First-principles data

formula & symmetry & system & method & cell volume per atom [Å3/atom] & experiment \\
\hline
cubic In$_2$O & #224 & - & PET-OMAD-S (machine-learned potential) & 21.4 & - \\
monoclinic WMo$_3$N$_4$ & #12 & ε_[010] = -1.5%, uniaxial & PET-OMat-S (machine-learned potential) & 10.0 & - \\
hexagonal NbW$_3$Se$_8$ & #187 & biaxially strained by +3% in the (0001) plane & rVV10 & 22.8 & - \\
KLiNb2O6 & R3 & - & optB88-vdW & 12.7 & - \\
gahnite (ZnAl$_2$O$_4$) & - & biaxially strained by +1.5% in the (001) plane & revPBE & 10.1 & unstrained ZnAl2O4 (Fd-3m): volume 9.44 Å³/atom (diffraction) \\
MgCo6Ge6 & P6/mmm & - & PBEsol & 13.0 & volume 13.27 Å³/atom (diffraction) \\
rhombohedral Co$_2$Ni$_3$Si$_{10}$ & #166 & biaxially strained by -0.8% in the (0001) plane & GFN1-xTB (tight binding) & 14.3 & - \\
monoclinic In$_3$GaN$_4$ & #12 & - & PET-MAD-S 1.6 (machine-learned potential) & 11.8 & - \\
ZrSi2N4 & Pm & - & PET-OMat-S (machine-learned potential) & 12.3 & - \\
hexagonal MoSeTe & #187 & - & LDA & 21.6 & - \\
Hf3ZrO8 & I-42m & - & PET-OMAD-S (machine-learned potential) & 10.9 & - \\
PbBr2 & P-3m1 & - & LDA & 32.1 & PbBr2 (Pnma): volume 30.32 Å³/atom (diffraction) \\